First-principles data

At the DFT-r2SCAN level, Tc4As3 [Pnma] shows a shear modulus of elasticity of 72 GPa and a Young's modulus of 191 GPa.
At the r2SCAN+U level, LuMnBO5 [P21/c] shows a magnetic moment per atom of 0.00 Bohr magnetons per atom.
When VPO5 (Pnma) is measured, the volume is 11.87 Å³/atom (diffraction). According to DFT-r2SCAN, vanadyl phosphate [P21/m] (no spin) has an atomic volume of 13.2 A^3/atom.
At the DFT-r2SCAN level, CrNiAg2 [Pma2] shows an E_f of 0.06 eV per atom.
According to r2SCAN+rVV10, PtZrIrS5 [R-3m] has an atomic volume of 18.7 A^3/atom.
At the DFT-r2SCAN level, the (101) surface of Fe3Al2B2 [Cmmm] shows an electron work function of 4.75 eV.
According to DFT-r2SCAN, TlCuFe2Se2S2 [C2/m] has a site magnetic moment (max.) of 3.33 μB, a magnetization of 0.00 T and an E(lowest non-FM order) − E(FM) of -451 meV per magnetic atom.
Measurements on NbO2 (I41/a) find a density of 5.9 g/cm³ (X-ray). According to r2SCANh, niobium dioxide [I41/amd] has a density ρ of 5.91 g/cc and a formation energy with respect to competing phases of 101 meV/atom.
According to DFT-r2SCAN, Sr2TiSiO6 [P212121] has an E_f of -3.30 eV per atom.
At the r2SCAN+rVV10 level, PtWCl6 [P-1] shows a site magnetic moment (max.) of 1.07 μB, a magnetization of 0.00 T and an E(lowest non-FM order) − E(FM) of -8 meV per magnetic atom.
At the PBEsol+DMFT at 600 K with a fixed double counting level, Ca2CuNiN2 [P42/mnm] (double counting: fixed, bands: pbesol, kelvin: 600) shows a magnetic-ion share of the DMFT DOS at the gap edge where that share is smaller (0 if gapless or if a wide band sets the gap) of 50 %.
According to DFT-r2SCAN, Pt4Ge5 [Pmn21] has an atomic volume of 17.5 A^3/atom.
At the DFT-r2SCAN level, KFe4N4 [I4/m] shows a site magnetic moment (max.) of 3.21 μB, a magnetization of 0.00 T and an E(lowest non-FM order) − E(FM) of -486 meV per magnetic atom.
At the DFT-PBEsol level, Nb2Fe(102) [I4/mmm] shows a γ_surf of 2.51 J/m^2.
According to DFT-r2SCAN, the (11-2) surface of CeSm2Ru2 [C2/c] has an electron work function of 2.54 eV.
Experiment gives FeVO3 (phase not stated) a saturation moment per atom of 0.03 μB (4.2 K, at 11 kG, weak net moment, vibrating coil magnetometer). According to r2SCAN+U, FeVO3 [R3c] has a magnetic moment per atom of 0.00 Bohr magnetons per atom.
At the r2SCAN+U level, FeRhO3 [R-3] shows a spin-spiral energy gain over the lowest collinear state of 0.0 meV per magnetic atom, a proportion of the spin-twist energy penalty cancelled by competing interactions of 0.00 %, a canting angle from collinear alignment of the spin spiral's closest spins that rotate relative to each other of 0.00 ° and a turn angle per unit length of the magnetic spiral of 0 ° per nm.
At the PBEsol+DMFT at 600 K with a fixed double counting level, ordered YFe2Sn0.5Ge1.5 [Amm2] (double counting: fixed, bands: pbesol, kelvin: 600) shows a magnetic-ion share of the DMFT DOS at the gap edge where that share is smaller (0 if gapless or if a wide band sets the gap) of 0.00 %.
At the DFT-r2SCAN level, Pt2Au2IrO5 [Pmn21] (remark: the magnetic order is undecided) shows a site magnetic moment (max.) of 0.37 μB, a magnetization of 0.07 T, a magnitude of the spin polarisation of the Fermi-level density of states of 39 % and an E(lowest non-FM order) − E(FM) of -1 meV per magnetic atom.
According to r2SCAN+U, Ru2VO6 [Pc] has an atomic volume of 10.2 A^3/atom.
At the r2SCAN+rVV10 level, RuTaO5 [P21/c] shows a site magnetic moment (max.) of 1.04 μB, a magnetization of 0.00 T and an E(lowest non-FM order) − E(FM) of -141 meV per magnetic atom.
At the DFT-r2SCAN level, BaMgSn2Se6 [P-1] shows an atomic volume of 33.8 A^3/atom.
At the DFT-r2SCAN level, Mo3N4 [P4/mmm] shows a density ρ of 7.40 g/cc, a cohesive energy of the solid of 5.47 eV per atom and a density of states at the Fermi level of 0.46 per eV per atom.
At the DFT-r2SCAN level, AlRhO3 [P63/mmc] shows an atomic volume of 9.8 A^3/atom.